Computed values

## BeCd2S3 [Cmc21]
GGA-PBEsol results
calculated band gap: 1.98 eV

## scandium indium telluride ScInTe2 [P63/mmc, hexagonal]
r²SCAN results
remark: without LO-TO splitting
maximum zone-center phonon frequency (no LO-TO splitting): 250 cm-1

## intermetallic TiAuGa2 [P4/mmm, tetragonal]
HSE results
average DOS within approximately ±0.4 eV of the Fermi level: 0.386 states/eV per atom
ω_max(Γ) of the simulation cell: 258.1 cm-1

## rocksaline MgMoN2, +1% axial strain in the [0001] direction
r²SCAN results
lattice parameter a: 2.908 Å
c-axis length: 10.62 Å
density: 6.330 g/cc
nearest-neighbor distance averaged over all atoms: 2.132 Å
d_min(Mg–first shell): 2.158 Å
maximum first-shell Mg–neighbour separation r_max: 2.158 Å
experiment: unstrained MgMoN2 (P63/mmc): a = 2.924 Å (powder XRD)

## nickel telluride NiTe [Cmcm, orthorhombic], lattice parameters set to PtTe values
LDA results
calculated band gap: 0.00 eV

## intermetallic TiCu2Al [P4/mmm, tetragonal]
LAK results
cell volume per atom: 14.1 Å^3/atom
experiment: TiCu2Al (Fm-3m): volume = 13.66 Å³/atom (diffraction)

## chalcopyrite CdSnAs2 [I-42d, tetragonal], -1.5% isotropic strain within the (100) plane
r²SCAN+rVV10 results
cell volume per atom: 27.6 Å^3/atom

## La3PS2 [Immm, orthorhombic]
MS1 results
cell volume per atom: 26.2 Å^3/atom

## scandium tungsten nitride ScWN3 [P21/m, monoclinic]
r²SCAN results
⟨d⟩ from the Sc site to its 6 NNs: 2.230 Å

## LaCoGa3 [I4mm]
GGA-PBEsol results
frequency of the lowest Γ-point optical mode (negative values denote imaginary frequencies): 70.60 cm-1
phonon contribution to the basal-plane electrical resistivity at 300 K: 41.37 μΩ-cm
phonon resistivity ρ_ph parallel to c at T = 300 K: 68.86 μΩ-cm
λ_ep: 0.737
mean free path of electrons at 300 K: 3.010 nm

## MgCdSi2P4 [I-4, tetragonal]
GGA-PBEsol results
directionally averaged long-wavelength refractive index: 3.154

## intermetallic LaRuSn [P4/nmm, tetragonal]
r²SCAN results
cell volume per atom: 25.3 Å^3/atom

## K2SnSeTe [P21/m]
r²SCAN results
m_e*: 0.36 mₑ

## LuTaN2O [Pmc21, orthorhombic], lattice parameters set to LaTaN2O values
HSE results
frequency of the lowest Γ-point optical mode (negative values denote imaginary frequencies): 64.05 cm-1

## Sr2CuRuFe2Si4 [C222, orthorhombic]
LDA results
average DOS within approximately ±0.2 eV of the Fermi level: 0.778 states/eV per atom
spin polarization ratio near the Fermi energy: -38.43 %
maximum site-projected spin moment: 1.467 μB

## Rb2HfBr4I2 [C2/m, monoclinic]
AM05 results
remark: doubtful
m_e*: 1.71 mₑ